Computed values

| crystal | space group | theory | remark | local spin moment on Ni [Bohr magnetons] | experimental value |
|---|---|---|---|---|---|
| spinel trinickel tetrasulfide | - | PBE+D3 | D3 may have made this false | 0.00 | - |
| CdCl2-type nickel iodide | - | optB86b-vdW | - | 1.19 | ordered moment = 1.6 μB (for Ni, 4.2 K, neutron diffraction) |
| NiPS3 | C2/m | GGA-PBE | - | 1.15 | ordered moment = 1.05 μB (monoclinic layered honeycomb, for Ni, quoted from earlier experiment) |
| O'3-sodium nickel oxide | C2/m | vdW-DF3-opt2 | - | 0.69 | ordered moment = 1 μB (monoclinic Jahn-Teller distorted layered structure, powder, for Ni, neutron diffraction) |
| millerite (NiS) | R3m | MS2 | - | 0.89 | NiS (nickel arsenide structure, P63/mmc): ordered moment = 1.7 μB (for Ni, low-temperature antiferromagnetic phase) |